Calculations on Rb2MnI4 [I4/mmm] with DFT-HSE06 yield an atomic volume of 44.3 A^3/atom. With DFT-PBEsol, we obtain for Cs2GaScO4 [P2/m] an atomic volume of 15.1 A^3/atom. With r²SCAN+D3(BJ), we obtain for BeLiVO4 [I-4] an atomic volume of 10.8 A^3/atom. With revTPSS, we obtain for Zr2N2Te [P63/mmc] (at 15 GPa) an atomic volume of 15.2 A^3/atom. Calculations on RbHCl2 [I4/mcm] with PET-OMat-S+D3(BJ) (machine-learned potential) yield an atomic volume of 26.1 A^3/atom. Calculations on AlCl3 (aluminum chloride) [R-3] (at 4.5 GPa) with vdW-DF2 yield an atomic volume of 20.5 A^3/atom. As measured, AlCl3 (C2/m) at ambient pressure has a volume of 22.09 Å³/atom (diffraction). With DFT-r2SCAN, we obtain for β-SrCN2 [R-3m] an atomic volume of 17.2 A^3/atom. In the lab, it shows a volume of 17.12 Å³/atom (293 K, diffraction). Calculations on ZrSnO4 [I-4m2] ((001) biaxial strain, ε = +0.8%) with DFT-PBEsol yield an atomic volume of 14.2 A^3/atom. With DFT-r2SCAN, we obtain for PbFCl-type zirconium oxysulfide an atomic volume of 13.8 A^3/atom. Experiment gives ZrOS (P213) a volume of 15.40 Å³/atom (diffraction). Calculations on CuInGeS4 [I-4] ((100) biaxial strain, ε = +3%) with DFT-PBEsol yield an atomic volume of 22.3 A^3/atom. With DFT-HSE06, we obtain for Ti2CuAg3 [P-6m2] ((11-20) biaxial strain, ε = +0.75%) an atomic volume of 16.3 A^3/atom. With DFT-PBEsol, we obtain for NiAlGa [Amm2] an atomic volume of 14.8 A^3/atom. With DFT-HSE06, we obtain for YNbN2 [P63/mmc] (+3% biaxial strain in the (0001) plane) an atomic volume of 12.5 A^3/atom. Calculations on Ga2SbP [P-4m2] with MS-PBEl yield an atomic volume of 24.7 A^3/atom. With DFT-PBEsol, we obtain for CaPd2Ge2 [I4/mmm] an atomic volume of 18.4 A^3/atom. Calculations on CuAu2InSb2 [P-4m2] with DFT-PBEsol yield an atomic volume of 22.3 A^3/atom. Calculations on In3C2 [R-3m] with DFT-HSE06 yield an atomic volume of 16.2 A^3/atom. With MACE-MPA-0 (machine-learned potential), we obtain for TlCdInI3Br3 [P1] an atomic volume of 40.5 A^3/atom. Calculations on PdCuZnAl [F-43m] with DFT-PBEsol yield an atomic volume of 13.3 A^3/atom. With rev-vdW-DF2, we obtain for AlBP2 [Pmn21] an atomic volume of 15.8 A^3/atom. With r²SCAN+D3(BJ)+SOC, we obtain for BiSeBr [P63mc] (+0.75% biaxial strain in the (0001) plane) an atomic volume of 31.9 A^3/atom. With optPBE-vdW, we obtain for FrCdI2Cl [P4/mmm] an atomic volume of 39.5 A^3/atom. Calculations on V2SiO5 [I41/amd] (-4.5% uniaxial strain along [001]) with DFT-r2SCAN yield an atomic volume of 10.9 A^3/atom. With Stillinger-Weber (force field), we obtain for Hg3Zn3SeTe5 [P3m1] (at 1.5 GPa) an atomic volume of 29.0 A^3/atom. With DFT-PBEsol, we obtain for ZrAuAl [P63mc] an atomic volume of 18.3 A^3/atom. Calculations on FeCo2Sb [I4/mmm] ((001) biaxial strain, ε = -1%) with DFT-PBEsol yield an atomic volume of 12.5 A^3/atom. Calculations on FrCs4HBr4 [I4/m] (+1.5% uniaxial strain parallel to [100]) with DFT-HSE06 yield an atomic volume of 47.9 A^3/atom. With DFT (LDA), we obtain for Ca3Cu2 [P-3m1] an atomic volume of 24.0 A^3/atom. With r²SCAN+rVV10, we obtain for Ca2RhNiZn [Imm2] (at 9 GPa) an atomic volume of 17.4 A^3/atom. With DFT-r2SCAN, we obtain for chalcopyrite CuBS2 ((110) biaxial strain, ε = +3%) an atomic volume of 14.7 A^3/atom. Calculations on AlSn2GeC3N [Pm] with DFT-PBEsol yield an atomic volume of 13.6 A^3/atom. Calculations on Sr7CaN4 [R3m] with WC yield an atomic volume of 27.3 A^3/atom.